Calculated properties

When the ordered Mg0.5Zn0.5Se(11-20) surface (No. 160) (slab thickness = 4.1 Å) is calculated with RPBE, the ionization potential is 6.00 eV. When a sheet of 2H-WS2 (P63/mmc) (1 layer) is calculated with r2SCAN meta-GGA, the ionization potential is 5.91 eV. Experiment gives WS2 (R3m) an ionisation energy of 5.74 eV (film, 1 layer).